formula	space group	method	remark	result	experiment
LiAuF2	P63/mmc	r2SCAN	-	ΔEf -1.99 eV per atom	-
tetragonal Mn₂Ra₂O₅	I4/mmm, tetragonal	r2SCAN	-	net spin moment 0.00 Bohr magnetons per atom	-
CuZnAl4Sb5	I-4	HSE06	-	calculated Eg^dir 1.49 eV	-
orthorhombic Tc₂PrNaO₆	Pmn2₁, orthorhombic	a study of an altermagnet's splitting in HSE06 (with r2SCAN's k-mesh correction)	from a coarse k-mesh	average altermagnetic spin splitting (HSE06) 0.015 eV	-
Cs2AuSb	Cmcm	r2SCAN	-	net spin moment 0.00 Bohr magnetons per atom	-
cubic InWRu₂	Fm3̄m, cubic	r2SCAN	the magnetic order is undecided	net spin moment 0.00 Bohr magnetons per atom	-
Cs2PdSe4	I-42d	r2SCAN+rVV10	-	net spin moment 0.00 Bohr magnetons per atom	-
orthorhombic CoBaS₂	Pmmn, orthorhombic	r2SCAN	-	mean atomic volume 22.9 Å3/atom	CoBaS2 (Cmme): volume 23.37 Å³/atom (diffraction)